Simulation summary

r2SCAN run on LiPu4Ir3 [#229] finished: density = 15.66 g/cm³, energy above competing phases = 110 meV/atom, cohesive energy = 4.97 eV/atom, states at Fermi level = 0.46 per eV per atom
r2SCAN+rVV10 run on Ba3Al2Sn2 [#71] finished: volume = 35.5 Å³/atom; vs experiment: volume 35.41 Å³/atom (diffraction)
r2SCAN run on Mg3Ga2Se6 [#5] finished: density = 4.00 g/cm³, energy above competing phases = 30 meV/atom, cohesive energy = 3.46 eV/atom
r2SCAN+DMFT at 600 K with a fixed double counting, paramagnetic, with an assumed rate for phonons run on Ni6GaSi [#123] (remark: with mostly assumed scattering) finished: resistivity at 600 K by DMFT = 54 μΩ cm
r2SCAN+U+rVV10 run on Sc2Ti2O7 [#15], (110) slab finished: surface energy = 1.20 J/m2
HSEsol run on Tl2CdSnTe4 [#121] finished: calculated least direct gap = 0.81 eV, calculated band gap with spin-orbit coupling = 0.58 eV, density = 7.50 g/cm³, energy above competing phases = -18 meV/atom
HSE06 run on K2AuP [#63] finished: net magnetic moment = 0.00 μB/atom
r2SCAN+rVV10 run on LiIn4AlSe8 [P-42m] finished: net magnetic moment = 0.00 μB/atom
r2SCAN run on Sc6Al2O [Fm-3m] finished: shear modulus = 44 GPa, Young's modulus = 112 GPa
phonons alone in r2SCAN, at 300 K run on TiB [Pnma] finished: mean free path of electrons at 300 K in r2SCAN, with any correction for spin-orbit coupling = 7.3 nm, phonon-limited resistivity at 300 K in r2SCAN, with any correction for spin-orbit coupling = 15.73 μΩ cm
r2SCAN+rVV10 run on Cs2SnSe3 [#12] finished: lattice thermal conductivity along a at 300 K by the Boltzmann equation in r2SCAN = 0.26 W/(m K), lattice thermal conductivity along b at 300 K by the Boltzmann equation in r2SCAN = 0.48 W/(m K), lattice thermal conductivity along c at 300 K by the Boltzmann equation in r2SCAN = 0.26 W/(m K), free path beyond which half of the heat is carried at 300 K by the Boltzmann equation in r2SCAN = 3.5 nm, mean lattice thermal conductivity with one isotope of each element at 300 K by the Boltzmann equation in r2SCAN = 0.36 W/(m K), share of the heat-carrying phonons' scattering that is by four-phonon collisions at 300 K by the Boltzmann equation in r2SCAN = 30.4 %
r2SCAN run on C14 MgCo2 [P63/mmc], (10-12) surface finished: work function = 3.78 eV